Calculated properties

Calculations on F₆VZr (I4/mmm) with DFT-PBEsol yield an E_form of -3.28 eV/atom.

With PBE+U, we obtain for AgMn₂O₄Tl (P6₃/mmc) an E_form of -1.42 eV/atom.

Calculations on perovskite barium zirconium sulfide with rVV10 (remark: doubtful: it includes the strain energy of another functional's geometry) yield an E_form of -2.03 eV/atom.

With PBE+D3(BJ), we obtain for ordered MgGe₀.₅Si₀.₅O₃ (R3) (remark: doubtful: it includes the strain energy of another functional's geometry) an E_form of -2.40 eV/atom.

Calculations on VHfTaC3 (P-3m1) (P-3m1 order with 17% unlike pairs) with DFT-PBEsol (remark: doubtful: it includes the strain energy of another functional's geometry) yield an E_form of -0.69 eV/atom.

With PBE+D3(BJ), we obtain for ordered InTe₀.₂₅Se₀.₅S₀.₂₅ (P3m1) an E_form of -0.42 eV/atom.

In the lab, TiSi2 (Fddd) shows a formation enthalpy of -171 kJ/mol, or -0.591 eV/atom (solute-solvent drop calorimetry). With PET-MAD-S 1.6 (machine-learned potential), we obtain for C54-titanium disilicide an E_form of -0.53 eV/atom.

With DFT-r2SCAN, we obtain for orthorhombic barium metaplumbate (started as Imma) (remark: doubtful: it includes the strain energy of another functional's geometry) an E_form of -1.96 eV/atom.

Calculations on ordered Hf₀.₅Zr₀.₅FeSi (P6̄2m) with SevenNet-l3i5 (machine-learned potential) yield an E_form of -0.75 eV/atom.

Calculations on CoLa₃O₈Pb (Cmcm) with PBE+U yield an E_form of -2.78 eV/atom.

Calculations on ordered Ge₀.₅Si₂.₅N₄ (I4̄) with revPBE (remark: doubtful: it includes the strain energy of another functional's geometry) yield an E_form of -0.57 eV/atom.

With MACE-MPA-0 (machine-learned potential), we obtain for ordered HgSe₀.₅Te₀.₅ (P4/mmm) an E_form of -0.03 eV/atom.

Calculations on ordered Mg₀.₅Zn₀.₅S₀.₅Se₀.₅ (Pmm2) with DFT (LDA) yield an E_form of -1.03 eV/atom.

With DFT-PBE, we obtain for ordered W₀.₅Mo₀.₅ (Cmmm) an E_form of 0.00 eV/atom.

With SevenNet-0 (machine-learned potential), we obtain for O₂PbSeTi (P4/mmm) an E_form of -1.60 eV/atom.

With SevenNet-0 (machine-learned potential), we obtain for Hf₂Ni (I4/mcm) an E_form of -0.36 eV/atom.

In experiments on SiO2 (P43212), the formation enthalpy is -909.5 kJ/mol (α-cristobalite, 298 K). Calculations on low cristobalite (silica) with PBE+D2 (remark: doubtful: it includes the strain energy of another functional's geometry) yield an E_form of -2.81 eV/atom.

Calculations on Ge₃Si₇Sn₂ (Cm) with DFT (LDA) yield an E_form of 0.10 eV/atom.

With DFT-PBE, we obtain for AlSi₃Ti₄ (I4/mmm) (remark: doubtful: it includes the strain energy of another functional's geometry) an E_form of -0.50 eV/atom.

Calculations on Au₂Se₄SrZr (Imm2) with PW91 (remark: doubtful: it includes the strain energy of another functional's geometry) yield an E_form of -0.81 eV/atom.

With TPSS, we obtain for SnSi4C5 (R3m) (remark: doubtful: it includes the strain energy of another functional's geometry) an E_form of -0.04 eV/atom.

Calculations on Br₃CsTl (Fm3̄m) with SevenNet-l3i5 (machine-learned potential) yield an E_form of -1.22 eV/atom.

With DFT-PBEsol, we obtain for ZnHgSTe (Pmm2) an E_form of -0.32 eV/atom.

Calculations on ReTe₄W (P6̄m2) with rev-vdW-DF2 yield an E_form of 0.09 eV/atom.